With r²SCAN+U, we obtain for CsMn2F6 (Pnma) an atomic volume of 16 Å³/atom. With r2SCAN meta-GGA, we obtain for jacutingaite (HgPt2Se3) a shear elastic modulus of 24 GPa and a Young's modulus E of 64 GPa. Calculations on TlSbTeSe (P21/m) with HSE06 hybrid DFT yield a calculated direct band gap of 1.10 eV. With r2SCAN meta-GGA, we obtain for La2Cu2In (P4/mbm, No. 127) a net magnetic moment μ of 0.0 μB/atom. Calculations on ZrNi3B2 (P6/mmm) with r2SCAN meta-GGA yield an E_f of -0.5 eV atom⁻¹. With r2SCAN meta-GGA, we obtain for Th3Ni2S2 (R-3m, No. 166) (non-spin-polarized) an E_f of -1.3 eV atom⁻¹. With r²SCAN+D4, we obtain for SbSF (Pmc21, No. 26) a ρ of 4.44 g/cm3 and a formation energy with respect to competing phases of 64 meV per atom. Calculations on KNiTe3 (P63/mmc, No. 194) with r²SCAN+rVV10 yield a net magnetic moment μ of 0.0 μB/atom. Calculations on TiF3 (I41, No. 80) with r²SCAN+U yield an atomic volume of 22 Å³/atom. As measured, TiF3 (R-3c) has a volume of 14.53 Å³/atom (diffraction). Calculations on Sr2HfGeO6 (P4/mbm, No. 127) with DD-r²SCANH with spin-orbit coupling yield a minimum direct energy gap less the fundamental gap with the dielectric-dependent hybrid DD-r²SCANH of 0.00 eV. With r2SCAN meta-GGA, we obtain for B19 TiAu an atomic volume of 17 Å³/atom. Measurements on TiAu (Pm-3m) find a volume of 17.23 Å³/atom (diffraction). Calculations on ZnPtF6 (R-3, No. 148) with GGA-PBE yield a ρ of 5.83 g/cm3, a formation energy with respect to competing phases of -77 meV per atom and a cohesive energy of 3.42 eV atom⁻¹. In experiments on it, the density is 6.31 g/cm³ (LiSbF6 type, powder). With r²SCAN+U, we obtain for MnFe2O4 (Pmn21, No. 31) an atomic volume of 14 Å³/atom. Experimentally, MnFe2O4 (Fd-3m) has a volume of 10.96 Å³/atom (diffraction). With r2SCAN meta-GGA, we obtain for CsCuZnP4 (I-4m2) (no spin) an atomic volume of 20 Å³/atom. Calculations on Lu3InN4 (Pm-3m) with r2SCAN meta-GGA yield an E_f of -1.5 eV atom⁻¹. Calculations on Ta2OsB2 (P4/mnc, No. 128) with GGA-PBE yield a shear elastic modulus of 166.5 GPa and a Young's modulus E of 423 GPa. With r²SCANh, we obtain for Ba2Hf3O8 (P-4m2, No. 115) an atomic volume of 14 Å³/atom. With r2SCAN meta-GGA, we obtain for Heusler Pd2ZrAl a net magnetic moment μ of 0.0 μB/atom. With HSE06 hybrid DFT, we obtain for MgCN2 (P63/mmc, No. 194) a calculated energy gap of 5.0 eV. Calculations on LiSbS2 (C2/c) with r2SCAN meta-GGA yield an atomic volume of 23 Å³/atom. With GGA-PBE, we obtain for RbMnBr2Cl2 (R-3, No. 148) a calculated energy gap of 1.2 eV. Calculations on As2Te6Cl4 (C2, No. 5) with HSE06 hybrid DFT yield a calculated direct band gap of 1.59 eV. With GGA-PBE, we obtain for InZrF5 (P4mm, No. 99) an atomic volume of 22 Å³/atom. With r²SCAN+rVV10, we obtain for NaAuBr4 (P-1, No. 2) an E_f of -0.7 eV atom⁻¹.